* C₁₀H₈Br₂Cl₂N₂Pt (P1̄, No. 2), under 4 GPa pressure: HSE06+D3(BJ) (remark: without LO-TO splitting) highest-frequency Γ mode without LO–TO splitting 3265 1/cm
* HfZrSnSe₆ (P3m1, No. 156), under 1 GPa pressure: SCAN average DOS within approximately ±0.2 eV of the Fermi level 0.355 states/eV per atom
* Sr₂RuPt₃Si₄ (P4̄m2, No. 115): HSE06 C33 163.6 GPa, C44 69.87 GPa, Voigt-Reuss-Hill Poisson ratio ν_VRH 0.283, aggregate compressional wave velocity VP 4.827 km s⁻¹, vt (polycrystal) 2.655 km s⁻¹, elastic-constant Debye temperature TD 336.8 K
* MgLa₂MoO₆ (R3̄, No. 148): PBEsol E_f -2.94 eV per atom
* FePd₄In₅ (P4/mmm, No. 123): LDA (remark: doubtful: it includes the strain energy of another functional's geometry) E_f -0.37 eV per atom
* cubic GeTe (Fm-3m): r2SCAN density 6.227 g/cm3, mean distance to the closest neighbouring atom 2.989 Å, unit-cell parameter a 5.978 Å, mean distance between the tellurium site and the 6 closest atoms 2.989 Å [experiment: density = 5.97 g/cm³ (NaCl type, solid at the melting point), a = 6 Å (cubic rock-salt)]
* TiCu₃ (Pm3̄m, No. 221), in the TiPd₃ lattice: EAM (force field) incompressibility 77 GPa
* Cu₂ZnI₄ (Fmm2, No. 42): PBEsol (remark: doubtful: it relaxed to a cell whose proportions differ from the given one's by over 8%) mean atomic volume 30.1 Å³ per atom
* KAgC₂N₂ (R3̄m, No. 166): r2SCAN mean atomic volume 23.1 Å³ per atom [experiment: KAgC2N2 (P-31c): volume = 23.02 Å³/atom (diffraction)]
* Cs2LuScS4 (R-3m): PBEsol electron band mass 0.51 m_e
* Ag₂ZnCl₄ (Ama2, No. 40): PBEsol density 3.849 g/cm3, mean distance to the closest neighbouring atom 2.341 Å, unit-cell parameter a 7.360 Å, cell parameter along the b axis 7.671 Å, unit-cell parameter c 12.93 Å
* AuCu₃ (P4/nmm, No. 129): PET-MAD-S 1.6 (machine-learned potential) E_f 0.02 eV per atom [experiment: AuCu3 (Pm-3m): formation enthalpy = -29 kJ/mol (320 K)]
* ordered K₀.₅Rb₀.₅UO₃ (Fm3̄m, No. 225), ε_[111] = +2%, uniaxial: PBEsol mean atomic volume 16.0 Å³ per atom
* WTe₂ (P6̄m2, No. 187), -0.5% biaxial strain parallel to (0001): r2SCAN (remark: doubtful) electron band mass 0.47 m_e
* tetragonal AgGaS₂, +0.8% biaxial strain parallel to (100): SG4 electron band mass 0.14 m_e
* Ni7Co (R-3m): HSE06 average DOS within approximately ±0.2 eV of the Fermi level 0.492 states/eV per atom, degree of spin polarisation around EF -57.36 %, max. atomic spin moment ms 2.193 μ_B